crystal; symmetry; case; method; remark; volume per atom [Å^3/atom]; measured
monoclinic ordered HfS1.5Se0.5; #12; -; HSE06+D3(BJ); -; 22.4; -
trigonal MgLaNi2P2; #164; (11-20)-plane biaxial strain: -1%; GGA-PBEsol; -; 15.4; -
tetragonal MgPt6Si; #123; -; r²SCAN; -; 14.8; -
tetragonal LiPdH; #123; -; BEEF-vdW; -; 10.4; -
monoclinic ordered In0.75Al0.25As; #6; -; GGA-PBEsol; -; 26.7; -
L12 MnPt3; Pm-3m; -; HSE12s; -; 15.1; volume = 14.83 Å³/atom (diffraction)
monoclinic Hg3SbI3; #6; -; r²SCAN; -; 39.5; -
orthorhombic MgMnPt2; #47; 3 GPa; r²SCAN; -; 14.9; -
cubic Pd3In; #221; uniaxial [110] strain of -0.8%; GGA-PBEsol; -; 15.6; -
triclinic ScInTeS5; #1; -; HSE; -; 29.4; -
hexagonal nickel dioxide; #186; (0001)-plane biaxial strain: -1.5%; vdW-DF-cx; doubtful: it relaxed to a cell whose proportions differ from the given one's by over 8%; 9.4; -
CoMnO3; R3; -; GGA-PBEsol; -; 8.6; -
tetragonal Ga2Se2Te; #109; (100)-plane biaxial strain: +3%; MS1; -; 31.3; unstrained Ga2Se2Te (I41md): volume = 28.26 Å³/atom (diffraction)
orthorhombic AgNCO; #63; (100)-plane biaxial strain: -2%; MACE-MPA-0+D3(BJ) (machine-learned potential); -; 15.4; -
trigonal FrLi3S2; #164; -; PET-MAD-S 1.6 (machine-learned potential); -; 33.5; -
NbCu2; P6/mmm; -; GGA-PBEsol; -; 13.3; -